[PBEsol] tellurium (P3_121): mean atomic volume = 31.7 Å³/atom; vs experimental value: volume 33.94 Å³/atom (diffraction)
[PBEsol] layered perovskite rubidium tetrafluoromanganate(II), +0.75% equibiaxial strain in (001): mean atomic volume = 17.6 Å³/atom
[GFN1-xTB (tight binding)] In3Ga5N8 (Pm): mean atomic volume = 14.4 Å³/atom
[PBEsol] GaAlO3 (R32), R32 atomic arrangement with 75% mixed pairs: mean atomic volume = 9.1 Å³/atom
[PET-OMat-S (machine-learned potential)] L10 AgAu, -1% [100] uniaxial strain: mean atomic volume = 17.8 Å³/atom
[LDA] Sb2S3 (R-3m): mean atomic volume = 22.7 Å³/atom; vs experimental value: Sb2S3 (Pnma): volume 24.22 Å³/atom (128 K, diffraction)
[vdW-DF2] lead sulfide (P6_3mc): mean atomic volume = 30.7 Å³/atom; vs experimental value: PbS (Fm-3m): volume 25.98 Å³/atom (200 K, diffraction)
[PBEsol] Au6CSi2 (P-62m), at 4 gigapascals: mean atomic volume = 15.6 Å³/atom